tetragonal SiS2 in No. 122
functional: MS2
remark: doubtful: it includes the strain energy of another functional's geometry
E_form: -0.69 eV/atom
experiment: SiS2 (Ibam): formation enthalpy = -250.6 kJ/mol (298 K)

tetragonal AlIn2As3 in No. 119, phosphorus atom occupying an arsenic lattice site (PAs) (next to 2 Al and 2 In), substitution level 1/15
functional: r²SCAN
substitutional energy: -0.03 eV

trigonal Zn4SO3 in No. 156
functional: GGA-PBEsol
calculated energy gap: 0.00 eV

tetragonal TiSrO3, (1 0 0) slab, film 8.3 angstroms in thickness
functional: PBE+U
valence band maximum below the vacuum level: 5.79 eV
experiment: TiSrO3 (cubic perovskite, Pm-3m): ionisation energy = 7.5 eV ((001) face, photoelectron spectroscopy)

Zr3CN2 in P-3m1, (10-10) surface, 11.3 Å film
functional: GGA-PBEsol
calculated energy gap: 0.00 eV

C15 Bi2K, cesium atom occupying a potassium lattice site (CsK), substitution level 1/8
functional: optB86b-vdW
remark: doubtful: it includes the strain energy of another functional's geometry
substitutional energy: -0.10 eV

cassiterite (SnO2), (0 0 1) slab, film 8.0 angstroms in thickness
functional: GGA-PBEsol
surface energy σ: 2.07 J/m²

Si2N2O, (110) film, about 9 Å thick
functional: HSE06@PBE
calculated lowest direct band-gap energy E_dir: 5.373 eV